* WMoS2Te2 in P3m1: optB86b-vdW formation energy per atom -0.51 eV per atom
* Na2TaNbO6 in Fm-3m, No. 225: r²SCAN formation energy per atom -2.83 eV per atom
* HCrO2 in I4/m, No. 87: r2SCAN+rVV10 (remark: doubtful: it includes the strain energy of another functional's geometry) formation energy per atom -1.87 eV per atom [experiment: Cr2O3(H2O) (phase not stated): formation enthalpy = -360 kcal/mol (298 K)]
* Ca3Ag3AsP2 in P3, No. 143: r2SCAN+D3(BJ)-ATM formation energy per atom -0.91 eV per atom
* NiTi in P4/mmm, No. 123: GGA-PBE formation energy per atom -0.34 eV per atom [experiment: NiTi (Pm-3m): formation enthalpy = -62.19 kJ/mol (solution calorimetry in liquid Al)]
* TbTiFe11C in Imm2, No. 44: GGA-PBE formation energy per atom -0.09 eV per atom
* Pd3Ni5Si8 in Cm, No. 8: LDA formation energy per atom -0.56 eV per atom
* GePb7 in P-43m, No. 215: rSCAN (remark: doubtful: it includes the strain energy of another functional's geometry) formation energy per atom 0.19 eV per atom
* SnSi2O6 in C2: LDA (remark: doubtful: it includes the strain energy of another functional's geometry) formation energy per atom -2.60 eV per atom
* Sn2WMoSe8 in Imm2: r2SCAN+rVV10 formation energy per atom -0.31 eV per atom
* Ta2NbC3 in C2/m: LDA (remark: doubtful: it includes the strain energy of another functional's geometry) formation energy per atom -0.66 eV per atom
* B4P2AsSb in R3m, No. 160: PW91 (remark: doubtful: it includes the strain energy of another functional's geometry) formation energy per atom -0.03 eV per atom
* MgZn2SSe2 in P3m1, No. 156: GGA-PBEsol formation energy per atom -0.91 eV per atom
* ZnSnSe2 in P4mm, No. 99: rev-vdW-DF2 formation energy per atom -0.25 eV per atom
* In2GaAlO4 in P312, No. 149: GGA-PBE formation energy per atom -1.75 eV per atom
* PdTe2 (palladium ditelluride) in Pbca, No. 61: rev-vdW-DF2 formation energy per atom -0.29 eV per atom [experiment: PdTe2 (P-3m1): formation enthalpy = -75.75 kJ/mol (298.15 K, solution calorimetry)]